Calculated properties

[MACE-MPA-0 (machine-learned potential)] trigonal Ir2CoAl(11-20) (P3m1, trigonal), t_film = 6.8 Å: surface energy = 2.19 J m⁻²
[HSE06+D3] AuAsTe (Pca21), sheet, 2 layers: calculated band gap E_g = 0.87 eV
[HISS] monoclinic Sc4AuSe3(010) (P2/c, monoclinic), t_film = 7.7 Å: workfunction = 3.47 eV
[HISS] FeCoNi3 (Cmcm), (001) surface, 3.5 Å film (remark: doubtful: the run may have ended in a false, metastable or unconverged electronic or spin state): workfunction = 4.08 eV
[r²SCAN+rVV10] CaPb4S5 (I4/m), neutral S vacancy (next to 1 Ca and 5 Pb), 30-atom cell, from the pure elements: E_form = 2.97 eV
[DFT (PBEsol)] orthorhombic BiAsS3(010) (Pnma, orthorhombic), t_film = 5.7 Å: calculated band gap E_g = 1.10 eV
[r²SCAN+rVV10] rhombohedral PbAt2 (R-3m, rhombohedral), ultrathin sheet, 2L: effective mass of electrons = 0.19 m_0
[CAM-B3LYP] monoclinic ordered Hg0.5Zn0.5S0.5Te0.5 (Cm, monoclinic): calculated band gap E_g = 2.98 eV
[r²SCAN+rVV10] monoclinic Cs2Pb2STe2 (C2/m, monoclinic), neutral Pb vacancy (V_Pb), pure-element reservoirs, 28-atom supercell (remark: doubtful: it relaxed to a cell whose proportions differ from the given one's by over 8%): E_form = 1.10 eV
[hybrid DFT (HSE06)] trigonal TiTa5Al2C4 (P-3m1, trigonal), Ta-site Sc (Sc_Ta) (site 2 of 3), site fraction 1/20: density of states N(E) averaged over approximately E_F ± 0.4 eV = 0.243 states/eV per atom
[PBEsol+DMFT] tetragonal Ti6CN2(001) (P42/mnm, tetragonal), t_film = 4.6 Å: largest local d moment surviving at long times in the paramagnet = 0.213 μB, maximum equal-time d-shell moment = 1.569 μB, quasiparticle mass enhancement = 1.228
[r²SCAN+D3(BJ)] triclinic ordered InSe0.75S0.25 (P1, triclinic): formation energy from the elements = -0.67 eV per atom
[rVV10] hexagonal ordered W0.25Mo0.75Se2 (P-6m2, hexagonal), W-site Sb (Sb_W), site fraction 1/4: total magnetic moment per cell = 0.999 μB, maximum site-projected spin moment = 0.189 μB
[r²SCAN+SOC] rhombohedral InGa5Sb6 (R3, rhombohedral), Sb-site Se (Se_Sb) (site 4 of 4), site fraction 1/24 (remark: doubtful: it includes the strain energy of another functional's geometry): substitution energy = 0.19 eV
[DFT (r2SCAN)] β-molybdenum diboride, Mo-site Sc (Sc_Mo), site fraction 1/8: density of states N(E) averaged over approximately E_F ± 0.4 eV = 0.239 states/eV per atom
[vdW-DF-cx] tetragonal LaPt2ZnSi (P4/nmm, tetragonal), Zn-site Al (Al_Zn), dopant: Al, 12.5%: density of states N(E) averaged over approximately E_F ± 0.4 eV = 0.690 states/eV per atom
[TPSS] rhombohedral TeSe2 (R-3m, rhombohedral), ultrathin sheet, 5L: electron affinity χ = 5.25 eV
[r²SCAN+D3(BJ)] monoclinic TiMo3S5Se3 (Cm, monoclinic), neutral S vacancy (V_S) (site 4 of 5), 24 atoms/cell: density of states N(E) averaged over approximately E_F ± 0.4 eV = 0.329 states/eV per atom
[r²SCAN+SOC] AlB2 (P6/mmm), Pt substituting for Al, 1 in 24: density of states N(E) averaged over approximately E_F ± 0.4 eV = 0.131 states/eV per atom
[DFT (r2SCAN)] tetragonal MoRu2Ni2(110) (I4mm, tetragonal), t_film = 7.4 Å: calculated band gap E_g = 0.00 eV
[hybrid DFT (HSE06)] chalcopyrite magnesium silicon phosphide, Mg-site Ga (Ga_Mg), site fraction 1/16: calculated widest band gap in the vicinity of the Fermi level = 1.854 eV, calculated energy of the lowest unoccupied state relative to the highest occupied state = 0.000 eV [measured: undoped MgSiP2 (chalcopyrite, I-42d): band gap = 2.34 eV (UV-vis-NIR transmittance)]
[PBEsol+DMFT] trigonal MoVSe2Te2 (P3m1, trigonal), vanadium-site Ta (Ta_V), site fraction 1/4: largest local d moment surviving at long times in the paramagnet = 0.892 μB, maximum equal-time d-shell moment = 2.024 μB
[DFT (r2SCAN)] stannite Cu2HgSiTe4 (I-42m), Ga substituting for Hg, 1 in 5: calculated energy of the lowest unoccupied state relative to the highest occupied state = 0.000 eV
[GAM] tetragonal Au2Cu2SnBi (I4mm, tetragonal), Au-site Ni (Ni_Au) (next to 1 Au, 4 Bi, 4 Cu and 1 Sn), site fraction 1/10: density of states N(E) averaged over approximately E_F ± 0.4 eV = 0.353 states/eV per atom
[hybrid DFT (HSE06)] orthorhombic Ti6RhCu (Fmmm, orthorhombic), Cu-site Ni (Ni_Cu), site fraction 1/4: substitution energy = -0.52 eV
[DFT (PBEsol)] Pd3Bi2S2 (I213), neutral Pd interstitial, 28-atom cell, from the pure elements: E_form = 0.65 eV
[HSE06+D3(BJ)] triclinic TaW3S7Te (P1, triclinic), S-site I (I_S) (site 3 of 7), site fraction 1/14: substitution energy = 0.66 eV
[WC] NiCu3 (I4/mmm), (100) surface, 3.6 Å film: density of states N(E) averaged over approximately E_F ± 0.2 eV = 0.764 states/eV per atom
[N12] MgPbS2 (R-3m), (11-20) surface, 3.9 Å film: valence band maximum below the vacuum level = 5.13 eV
[rev-vdW-DF2] monoclinic Pt2Pd5 (C2/m, monoclinic): density of states N(E) averaged over approximately E_F ± 0.4 eV = 1.660 states/eV per atom
[DFT (r2SCAN)] monoclinic La3ScNi8 (Cm, monoclinic), neutral Ni vacancy (V_Ni) (site 1 of 4), 36 atoms/cell: density of states N(E) averaged over approximately E_F ± 0.4 eV = 0.672 states/eV per atom
[HISS] orthorhombic Na3Sr2CaSb2Bi (Amm2, orthorhombic): calculated band gap E_g = 1.54 eV